Within DFT-r2SCAN, Si5GeN8 in Cc is found to have a mean atomic volume of 10.7 Å³ per atom. Within revPBE, RbOH in Cmcm (biaxial ε∥ = -2%, (001) plane) (remark: doubtful: it relaxed to a cell whose proportions differ from the given one's by over 8%) is found to have a mean atomic volume of 20.4 Å³ per atom. Co2FeAl in Cmcm was studied in DFT-PBEsol, where its mean atomic volume equals 11.1 Å³ per atom. Within DFT-PBEsol, spinel CdLu2S4 is found to have a mean atomic volume of 23.5 Å³ per atom. When it is measured, the volume is 23.41 Å³/atom (diffraction).